Calculated properties

hcp silver (space group P6₃/mmc), started as hcp by SCC-DFTB (tight binding) -> density of states within about 0.2 eV of the Fermi energy 0.354 states/eV per atom, ⟨vF⟩ 11.10 10⁵ m/s, energy relative to the face-centred cubic (fcc) structure -1.01 meV per atom
wurtzite cadmium sulfide, at 6 GPa by PBEsol -> min. optical phonon freq. at Γ (imag. as negative) 21.42 cm^-1, direction-averaged lattice contribution to the thermal conductivity at room temperature 4.005 W/m-K, in-plane (⊥ c) lattice thermal conductivity at room temperature 3.767 W/m-K, c-axis lattice thermal conductivity at room temperature 4.481 W/m-K, average lattice thermal conductivity of the isotopically pure crystal at room temperature 4.083 W/m-K [expt.: CdS (P63mc) at ambient pressure: thermal conductivity = 16 W/(m K) (300 K), thermal conductivity = 20 W/(m K) (along c, 300 K); CdS (greenockite, P63mc) at ambient pressure: thermal conductivity = 14 W/(m K) (in the basal plane)]
PbSnSeTe (space group R3m) by PBEsol (remark: without LO-TO splitting) -> highest phonon wavenumber at q = 0 (without LO–TO splitting) 122 cm^-1
hexagonal LiNa₂Sb (space group P6₃mc) by mBJ -> electron effective mass 0.20 mₑ
tetragonal AlRu₂Nb (space group P4/mmm) by PBEsol -> resistivity ρ at 300 K 12.3 μΩ·cm
zinc-blende gallium phosphide by GW (G₀W₀@PBE) -> calculated smallest valence-to-conduction band gap at the same k-point 2.669 eV [expt.: smallest direct gap = 2.78 eV (zincblende, 300 K)]
trigonal ZnHg₂S₃ (space group P3m1) by PBEsol (remark: doubtful: the gap is so narrow that the bands may be inverted) -> reciprocal of the direction-averaged inverse hole effective mass 0.083 mₑ
cubic AuCaP (space group F4̄3m) by PET-OMAD-S (machine-learned potential) (remark: without LO-TO splitting) -> highest phonon wavenumber at q = 0 (without LO–TO splitting) 232 cm^-1